First-principles data

AlCr2LuO6 in #146 | PBEsol | volume: 10.1 Å3/atom
C18H19F2FeN6O3S2 in #9 | optPBE-vdW (remark: doubtful) | ΔEf: -0.27 eV/atom
Ag7Bi3 in #12 | PBEsol | D(E) averaged from about 0.2 eV below to about 0.2 eV above EF: 0.338 states/eV per atom | arithmetic mean of the Voigt and Reuss shear moduli: 15.80 GPa | polycrystalline Young's modulus (Hill): 44.64 GPa | VRH Poisson's ratio: 0.413 | longitudinal wave velocity of the polycrystalline aggregate: 3.079 km/s | vt (polycrystal): 1.186 km/s
ZnMg2S2Se in C2 | PBEsol | incompressibility: 72 GPa
IrNi7 in #123 | SevenNet-0 (machine-learned potential) | ΔEf: 0.07 eV/atom
S7Sn4Te in #156 | rVV10 | volume: 25.0 Å3/atom
Fe2Ni3Pt3 in #8 | PET-OMat-S (machine-learned potential) | ΔEf: -0.06 eV/atom
BaAg2SiO3Se in Cmm2, +2% biaxial strain in the (100) plane | revPBE0 | theoretical band gap: 1.92 eV
Li2MgCl4 in Cmmm | rSCAN (remark: doubtful: it includes the strain energy of another functional's geometry) | ΔEf: -2.11 eV/atom
HfNbS4 in #164, uniaxial [1-100] strain of +1.6% | r²SCAN+rVV10 | volume: 21.1 Å3/atom
3R-TaSe2 in R3m, at 4 GPa | r²SCAN+D3(BJ) | volume: 20.5 Å3/atom [experiment: TaSe2 (P63/mmc) at ambient pressure: volume 21.75 Å³/atom (diffraction)]
Cd3STe2 in #44, -3% (001) biaxial strain, out-of-plane dimension fixed | r2SCAN | mean in-plane stress σ∥ (positive = tensile): -3.410 GPa
carbon dioxide in #136 | HSE06+D3 (remark: doubtful) | harmonic mean of the directional hole effective masses: 3.482 m_0
Hf2TiRu in P4/mmm, +0.75% biaxial strain in the (001) plane | r2SCAN | theoretical band gap: 0.00 eV
N5TiV2Zr2 in #160, uniaxial [0001] strain of +1.5% | r2SCAN | D(E) averaged from about 0.2 eV below to about 0.2 eV above EF: 0.502 states/eV per atom | total energy per atom referenced to zero strain: 2.085 meV per atom | tension-positive uniaxial stress: 4.487 GPa
HfS6SnTi in #148, R-3 ordering, 100% unlike pairs | TM (remark: doubtful: it includes the strain energy of another functional's geometry) | ΔEf: -1.16 eV/atom